{"compound": "HfTiO4", "space_group": "P2/c", "system": "(001) surface, 7.6 Å film", "method": "GGA-PBEsol", "mean nearest-neighbor separation [Å]": 1.933, "geometric slab thickness excluding atomic radii [Å]": 6.004, "separation of the closest pair of atoms [Å]": 1.836}
{"compound": "FeB-type MnB", "space_group": "Pnma", "system": "(001) surface, 8.1 Å film", "method": "vdW-DF-C09", "remark": "doubtful: it includes the strain energy of another functional's geometry", "E_surf [J/m²]": 4.07}
{"compound": "CuYAs2", "space_group": "P4/nmm", "system": "tin dopant on an arsenic site (4-fold site), 1 in 16", "method": "GGA-PBE", "substitution energy E_sub [eV]": 1.47}
{"compound": "Al6Te3SeS2", "system": "sheet", "method": "LAK", "remark": "doubtful", "VBM depth below vacuum [eV]": 5.25}
{"compound": "orthorhombic ruthenium diboride", "method": "r²SCAN", "density of states within about 0.2 eV of the Fermi energy [states/eV per atom]": 0.193}
{"compound": "alpha-zirconium monosilicide", "space_group": "Pnma", "system": "under -1.6% of biaxial strain in the (001) plane", "method": "LDA", "density of states within about 0.4 eV of the Fermi energy [states/eV per atom]": 0.303}
{"compound": "alpha-germanium monosulfide", "system": "sheet, 1 layer", "method": "PBE0@PBE", "EA [eV]": 2.69, "experiment": "GeS (Pnma): electron affinity = 4.11 eV (photoemission ionisation energy minus band gap)"}
{"compound": "alpha-iron(001)", "system": "10.1 Å film", "method": "GGA-PBE", "remark": "doubtful: it includes the strain energy of another functional's geometry", "E_surf [J/m²]": 2.51, "experiment": "Fe (Im-3m): mean surface energy = 2.17 J/m²"}
{"compound": "Cu2Sb-type manganese aluminum germanide", "space_group": "P4/nmm", "method": "LDA", "density of states within about 0.2 eV of the Fermi energy [states/eV per atom]": 0.557, "electron spin polarization in an energy window around EF [%]": -14.02, "largest on-site spin moment [μ_B]": 2.132, "experiment": "ordered moment = 1.4 μB (powder, for Mn, neutron diffraction)"}
{"compound": "ordered In0.75Al0.25Te", "space_group": "Cmcm", "method": "GGA-PBE", "E_form [eV/atom]": -0.34}
{"compound": "AlGa3In2As3P3", "space_group": "Cm", "method": "GFN1-xTB (tight binding)", "K0 [GPa]": 66}
{"compound": "Ni2LuGe2", "space_group": "I4/mmm", "method": "MACE-MPA-0 (machine-learned potential)", "V/N [Å3/atom]": 15.8}
{"compound": "Zn2SrP2", "space_group": "C2/m", "method": "GGA-PBEsol", "max. Γ phonon freq. (computed cell) [cm⁻¹]": 311.7}
{"compound": "BiSb3S2Te4", "space_group": "Cm", "method": "PBE+D3(BJ)", "mass density [g/cm³]": 6.550, "mean nearest-neighbor separation [Å]": 2.934, "lattice parameter a [Å]": 19.50, "unit cell dimension b [Å]": 4.165, "unit cell dimension c [Å]": 7.224, "lattice angle β of the conventional cell [°]": 97.03}
{"compound": "ZnPd2La(10-10)", "space_group": "P6_3/mmc", "system": "7.6 Å film", "method": "GGA-PBEsol", "mean nearest-neighbor separation [Å]": 2.658, "geometric slab thickness excluding atomic radii [Å]": 6.158, "separation of the closest pair of atoms [Å]": 2.560}
{"compound": "orthorhombic strontium zirconate(100)", "space_group": "Pnma", "system": "8.8 Å film", "method": "GGA-PBE", "mean nearest-neighbor separation [Å]": 2.130, "geometric slab thickness excluding atomic radii [Å]": 7.712, "separation of the closest pair of atoms [Å]": 1.932}
{"compound": "α-magnesium antimonide", "system": "neutral vacant antimony site, 45-atom cell, Mg-rich", "method": "rev-vdW-DF2", "remark": "doubtful: it includes the strain energy of another functional's geometry", "E_f [eV]": 1.14}
{"compound": "ordered Hf0.5Zr0.5Sn0.5Ge0.5O4", "space_group": "Pmmm", "method": "MACE-MPA-0 (machine-learned potential)", "V/N [Å3/atom]": 12.2}
{"compound": "stannous sulfate", "space_group": "Pnma", "system": "sheet, 1 layer", "method": "LDA", "EA [eV]": 4.09}
{"compound": "ordered Si0.5Ge0.5", "space_group": "Iba2", "method": "SevenNet-l3i5 (machine-learned potential)", "V/N [Å3/atom]": 20.0}
{"compound": "Ba4Ti2PtO10", "space_group": "Cmce", "method": "GGA-PBEsol", "lattice parameter a [Å]": 5.743, "unit cell dimension b [Å]": 13.27, "unit cell dimension c [Å]": 13.04, "experiment": "a = 5.77, b = 13.33, c = 13.09 Å (on the paper's own axes)"}
{"compound": "WGeSi(100)", "space_group": "I4mm", "system": "4.9 Å film", "method": "LDA", "density of states within about 0.2 eV of the Fermi energy [states/eV per atom]": 0.489}
{"compound": "γ-copper(I) iodide(110)", "space_group": "F-43m", "system": "6.3 Å film", "method": "HSE03", "calculated minimum direct energy gap [eV]": 2.510, "experiment": "bulk CuI (F-43m): band gap = 3.1 eV (approximate value)"}
{"compound": "PbF2", "space_group": "Fm-3m", "method": "PET-MAD-S 1.6 (machine-learned potential)", "V/N [Å3/atom]": 17.4, "experiment": "volume = 17.38 Å³/atom (diffraction)"}
{"compound": "MoCrCN(11-20)", "space_group": "P3m1", "system": "5.6 Å film", "method": "MACE-MPA-0 (machine-learned potential)", "E_surf [J/m²]": 2.02}
{"compound": "InGaBAl3P6", "space_group": "Cm", "method": "GFN1-xTB (tight binding)", "arithmetic mean of the Voigt and Reuss shear moduli [GPa]": 33.19, "E_Hill [GPa]": 87.11, "max. Γ phonon freq. (computed cell) [cm⁻¹]": 555.7}
{"compound": "TiZr2Pb3O9", "space_group": "P3m1", "method": "r²SCAN", "remark": "doubtful: it includes the strain energy of another functional's geometry", "E_form [eV/atom]": -2.69}
{"compound": "pyrite iridium oxide(110)", "system": "8.6 Å film", "method": "GGA-PBEsol", "E_surf [J/m²]": 2.24}
{"compound": "NbTa5N6", "space_group": "P-62m", "system": "carbon dopant on a nitrogen site (next to 1 Nb and 4 Ta), 5.56% C", "method": "vdW-DF2", "density of states within about 0.4 eV of the Fermi energy [states/eV per atom]": 0.097}
{"compound": "ordered Na0.5Li0.5BaPdH3", "space_group": "P-3m1", "method": "MACE-MPA-0 (machine-learned potential)", "E_form [eV/atom]": -0.46}
{"compound": "ordered AlP0.5As0.5(11-20)", "space_group": "R3m", "system": "9.9 Å film", "method": "revPBE", "VBM depth below vacuum [eV]": 5.41}
{"compound": "ordered In0.5GaAl0.5O3", "space_group": "R3", "system": "neutral indium-on-aluminum antisite, 40-atom cell", "method": "r²SCAN", "average outward displacement of the defect's nearest neighbors [Å]": 0.170, "maximum displacement of a host atom from its unrelaxed position [Å]": 0.229}